Calculated properties

DFT-HSE06 gives Bi2AlSbTe6 (Pm) a calculated minimum direct energy gap of 1.059 eV.

DFT-PBEsol gives Si5Sn (Cmmm) (remark: without LO-TO splitting) a maximum zone-center phonon frequency (no LO-TO splitting) of 338 1/cm.

In the lab, TiNi3 (P63/mmc) shows a volume of 11.67 Å³/atom (diffraction). r²SCAN-L gives TiNi3 (Pmmn) a volume of 11.6 Å3/atom.

DFT-PBEsol gives perovskite KYbF3 (remark: doubtful) a hole effective mass mh* harmonically averaged over directions of 1.169 mₑ.